{"formula": "MgB2ZrO6", "sg": "R-3, #148", "xc": "PBE", "calculated band gap [eV]": 4.24}
{"formula": "Au2Ag2TeSe", "sg": "Amm2, #38", "xc": "PET-OMAD-S (machine-learned potential)", "remark": "doubtful: it relaxed to a cell whose proportions differ from the given one's by over 8%", "energy of formation [eV/atom]": 0.11}
{"formula": "Cu2InScO4", "sg": "P-3m1", "xc": "PBEsol", "energy of formation [eV/atom]": -1.78}
{"formula": "Co3Ni5B4", "sg": "Amm2", "case": "-2% biaxial strain in the (001) plane", "xc": "PET-OMat-S (machine-learned potential)", "energy relative to the unstrained cell [meV/atom]": 9.953, "mean in-plane stress, positive in tension [GPa]": -9.455}
{"formula": "PbAl2ZrO6", "sg": "R32", "xc": "r2SCAN", "density [g/cm³]": 7.122, "mean distance to the nearest neighbour [Å]": 1.972, "lattice constant a [Å]": 5.296, "lattice constant c [Å]": 12.91, "mean distance from the Zr site to its 3 nearest neighbours [Å]": 2.072}
{"formula": "ZnSiN2", "sg": "P3m1, #156", "case": "at 3 GPa", "xc": "LDA", "volume [Å³/atom]": 10.1}
{"formula": "BiVLi2O6", "sg": "R3, #146", "case": "+2% biaxial strain in the (0001) plane, other dimensions held", "xc": "PBEsol", "calculated band gap [eV]": 1.17}
{"formula": "Ta2VCN2", "sg": "Pm", "xc": "PBEsol", "volume [Å³/atom]": 10.7}
{"formula": "NbSiC2", "sg": "P3m1, #156", "xc": "WC", "density of states within about 0.4 eV of the Fermi level [states/eV per atom]": 0.412}
{"formula": "AlB3P4", "sg": "Pmm2", "case": "at 1.5 GPa", "xc": "PBE+D3(BJ)", "remark": "without LO-TO splitting", "top optical phonon [cm-1]": 1027}
{"formula": "HgCdSe2", "sg": "P3m1", "case": "on the lattice of HgZnSe2", "xc": "PBE", "mean distance to the nearest neighbour [Å]": 2.593, "mean distance from the Cd site to its 4 nearest neighbours [Å]": 2.586}
{"formula": "HfWO5", "sg": "Pmn21", "case": "+1% biaxial strain in the (100) plane", "xc": "r2SCAN", "calculated smallest direct gap [eV]": 1.332}
{"formula": "ordered Hf0.75Zr0.25O2", "sg": "Amm2, #38", "case": "+1.6% biaxial strain in the (001) plane", "xc": "MACE-MPA-0+D3(BJ) (machine-learned potential)", "volume [Å³/atom]": 11.5}
{"formula": "M'-type TaYO4", "xc": "MACE-MPA-0 (machine-learned potential)", "energy relative to the P-4m2 structure [meV/atom]": -232.2}
{"formula": "ordered MoSe1.5Te0.5", "sg": "P3m1, #156", "case": "-2% biaxial strain in the (0001) plane", "xc": "MACE-MPA-0+D3(BJ) (machine-learned potential)", "volume [Å³/atom]": 20.8}
{"formula": "B1 InN", "experiment": "InN (P63mc): volume 15.39 Å³/atom (diffraction)", "xc": "PBE", "volume [Å³/atom]": 13.0}
{"formula": "W2Si3C5", "sg": "I-4m2, #119", "case": "-1% biaxial strain in the (001) plane", "xc": "PET-OMAD-S (machine-learned potential)", "energy relative to the unstrained cell [meV/atom]": 2.088, "mean in-plane stress, positive in tension [GPa]": -3.036}
{"formula": "KNbO3", "sg": "Pm-3m", "case": "+1.5% biaxial strain in the (001) plane", "experiment": "unstrained KNbO3 (Amm2): refractive index 2.33 (at 633 nm); unstrained KNbO3 (Pm-3m): electronic permittivity 4.69; unstrained KNbO3 (orthorhombic, Amm2): size of the birefringence 0.1789 (single crystal, at 532 nm)", "xc": "PBEsol", "lowest optical phonon at the zone centre (negative if imaginary) [cm⁻¹]": -268.7, "mean electronic relative permittivity": 6.637, "long-wavelength refractive index (mean over directions)": 2.576, "birefringence (extraordinary less ordinary index)": -0.021}
{"formula": "hcp Pb", "experiment": "a = 3.48, c = 5.59 Å (diffraction); Pb (Fm-3m): density 11400 kg/m³ (annealed)", "xc": "PBEsol", "density [g/cm³]": 11.48, "mean distance to the nearest neighbour [Å]": 3.452, "lattice constant a [Å]": 3.452, "lattice constant c [Å]": 5.809, "mean distance from the Pb site to its 12 nearest neighbours [Å]": 3.487}
{"formula": "MoWSSe3", "sg": "P3m1, #156", "case": "-1% biaxial strain in the (0001) plane", "xc": "GFN1-xTB (tight binding)", "energy relative to the unstrained cell [meV/atom]": 2.144, "mean in-plane stress, positive in tension [GPa]": -1.893}
{"formula": "Bi4P2Te5Se", "sg": "P3m1, #156", "case": "+2% biaxial strain in the (10-10) plane", "xc": "optB88-vdW", "energy relative to the unstrained cell [meV/atom]": 5.024, "mean in-plane stress, positive in tension [GPa]": 1.272}
{"formula": "GeSi2N4", "sg": "Pm, #6", "case": "-3% biaxial strain in the (100) plane, other dimensions held", "xc": "PBEsol", "mean electron mass [m_e]": 0.45}
{"formula": "Heusler Co2FeGe", "sg": "Fm-3m, #225", "xc": "vdW-DF-cx", "remark": "doubtful", "density of states within about 0.2 eV of the Fermi level [states/eV per atom]": 0.967, "spin polarisation near the Fermi level [%]": -59.04}
{"formula": "YInGa4Al2N8", "sg": "Pm", "case": "+1.2% uniaxial strain along [100]", "xc": "PET-MAD-S 1.6 (machine-learned potential)", "volume [Å³/atom]": 12.5}
{"formula": "AlSc2N3", "sg": "C2/c, #15", "case": "+1% biaxial strain in the (100) plane", "xc": "PET-MAD-S 1.6 (machine-learned potential)", "energy relative to the unstrained cell [meV/atom]": 3.348, "mean in-plane stress, positive in tension [GPa]": 4.999}
{"formula": "LuInO3", "sg": "P3m1, #156", "xc": "PBE", "remark": "without LO-TO splitting", "top optical phonon [cm-1]": 509}
{"formula": "Ga2MgLiGe2", "sg": "P3m1, #156", "case": "+6.75% shear strain between [0001] and [1-100]", "xc": "PBEsol", "calculated band gap [eV]": 0.00}
{"formula": "InCuSi", "sg": "I4mm, #107", "xc": "rev-vdW-DF2", "remark": "doubtful", "density of states within about 0.2 eV of the Fermi level [states/eV per atom]": 0.432, "mean Fermi velocity [10⁵ m/s]": 10.22}
{"formula": "FeB", "sg": "I41/amd", "case": "on the lattice of MoB", "experiment": "unstrained FeB (Pnma): ordered moment 1.1 μB (for Fe, 4 K, magnetisation)", "xc": "rev-vdW-DF2", "density of states within about 0.2 eV of the Fermi level [states/eV per atom]": 0.715, "spin polarisation near the Fermi level [%]": -31.35, "largest spin moment on one atom [μB]": 2.195}
{"formula": "WSTe", "sg": "R3m", "case": "+1% biaxial strain in the (0001) plane", "xc": "optB88-vdW", "energy relative to the unstrained cell [meV/atom]": 2.824, "mean in-plane stress, positive in tension [GPa]": 2.002}
{"formula": "Al2Rh", "sg": "Fm-3m, #225", "case": "on the lattice of PtAl2", "xc": "r2SCAN", "lowest optical phonon at the zone centre (negative if imaginary) [cm⁻¹]": 231.5}
{"formula": "Sn2GeS6", "case": "nanosheet", "xc": "r2SCAN", "ionization energy [eV]": 6.98}